Q: What does PET-MAD-S 1.6 (machine-learned potential) give for Cu3Mo13 in Amm2, no. 38?
A: The formation energy is 0.18 eV per atom.

Q: What does revPBE0 give for stannite-type Cu2CdSnTe4?
A: The theoretical bandgap is 1.33 eV.

Task: estimate the PET-MAD-S 1.6 (machine-learned potential) result for A15 Nb3Al (-1.5% [001] uniaxial strain).
Answer: atomic volume 17.4 Å^3/atom

Q: What does HSE06+BSE give for GeS in P4/nmm, no. 129?
A: The median energy of optical transitions is 2.312 eV.

Task: estimate the hybrid DFT (HSE06) result for SrCu in P6_3/mmc, no. 194.
Answer: D(E) averaged from about 0.2 eV below to about 0.2 eV above EF 0.465 states/eV per atom, Hill shear modulus 10.80 GPa, E_Hill 27.95 GPa, c11 48.23 GPa, c12 21.00 GPa and c13 9.94 GPa

Q: What does DFT (PBEsol) give for KSbF4 in C2, no. 5?
A: The atomic volume is 17.9 Å^3/atom.
Measurements on KSbF4 (Pmmn) find a volume of 17.79 Å³/atom (diffraction).

Task: estimate the MS-PBEl result for Mo2GaSi in P6_3/mmc, no. 194 (remark: doubtful: it includes the strain energy of another functional's geometry).
Answer: formation energy 0.15 eV per atom

Task: estimate the OFR2 result for VNi3 in P63/mmc.
Answer: D(E) averaged from about 0.2 eV below to about 0.2 eV above EF 0.847 states/eV per atom